Simulation summary

crystal  space group  case  experiment  functional  remark  theoretical direct gap E_g,dir [eV]
Sr2TiPbO6  Amm2  at 6 GPa  -  HSEsol  -  3.152
Cd2SSe  P3m1, No. 156  (11-20) biaxial strain, ε = +2.25%  -  mBJ  -  1.952
rocksalt CsH  Fm-3m, No. 225  -  band gap 4.4 eV (at zero pressure)  GW (G0W0@PBE)  -  4.171
RbCSeF3  P21/c, No. 14  -  -  GGA-PBEsol  -  3.681
In2SeS  R3m, No. 160  -  -  PBE0@PBE  -  1.746
GeSi4  R3m, No. 160  -  -  AM05  -  1.145
α-quartz SiO2  P3221  -  SiO2 (P42/mnm): optical gap 8.75 eV (single crystal, 290 K, optical absorption threshold)  GW (G0W0@PBEsol)  -  9.181
PbCdSeTe  R3m  -  -  GGA-PBEsol  doubtful: the gap is so narrow that the bands may be crossed or inverted  0.772
ZrSiO4  Cmmm, No. 65  -  -  GW (G0W0@PBEsol)  -  3.220
GeHf2O6  C2, No. 5  (100) biaxial strain, ε = +3.6%  -  HSE06@PBE  -  6.005
Sr2SnZrO6  Fm-3m  -  -  HSE06@PBE  -  5.896
ZrSSe  P3m1  -  -  DFT-LDA  -  1.105
Ge4SSe2Te  Pm, No. 6  -  -  HSE06@PBE  -  1.051
Cd4S3Se  Cm, No. 8  -4.5% biaxial strain parallel to (001), zero out-of-plane strain  -  HSE06@PBE  -  1.883
Al2TaNbO8  Pnc2  +1.5% biaxial strain in the (100) plane, other dimensions held  -  GGA-PBEsol  -  2.971
zincblende MgS  -  -  -  PBE0  -  5.244
wurtzite ZnSe  -  -  band gap 2.83 eV (wurtzite, 300 K, direct)  BLYP  -  1.335
WMo3S8  Pmm2, No. 25  (010) biaxial strain, ε = -1.2%  -  HSE06@PBE  -  1.823
La2YLuO6  Pm, No. 6  at the lattice parameters of La2YScO6  -  B3LYP  -  5.072
Hg4S3Se  P3m1, No. 156  -  -  B3LYP  -  0.435
Ag4NBr  P-43m, No. 215  -  -  revPBE  doubtful: the gap is so narrow that the bands may be crossed or inverted  0.177
LuBi2O4Cl  P4/mmm, No. 123  -1.5% biaxial strain parallel to (001), zero out-of-plane strain  -  GGA-PBE  -  1.857
HfGe2Si3N8  C2, No. 5  -  -  HSE06@PBE  -  3.472
Al4PAs3  Pmm2, No. 25  -  -  GW (G0W0@PBE)  -  2.047
CaAl2HfO6  Imm2, No. 44  at a pressure of 6 GPa  -  HSE06@PBE  -  6.058
TaVO5  Pm, No. 6  -  -  GW (G0W0@PBE)  -  2.630
beta-Si3N4  -  uniaxially strained by -1% along [1-100]  unstrained Si3N4 (Fd-3m): band gap 5.05 eV  PBEsol+D3(BJ)  -  4.396
YLuO3  P3m1, No. 156  -  -  HSE06 hybrid DFT  -  5.790
ZrTiO4  Cmmm, No. 65  -  ZrTiO4 (alloy, Pbcn): band gap 3.65 eV (diffuse reflectance at room temperature)  HSE06 hybrid DFT  -  3.785
Zn3SSe2  I-4m2, No. 119  -  -  PBE0@PBE  -  3.339
anatase TiO2  I41/amd, No. 141  -  smallest direct gap 3.5 eV (anatase)  HSE06 hybrid DFT  -  3.910
SnS2  Fd-3m  -  SnS2 (CdI2 type, P-3m1): smallest direct gap 2.88 eV (single crystal, forbidden direct transitions, optical absorption)  HSE06@PBE  -  2.095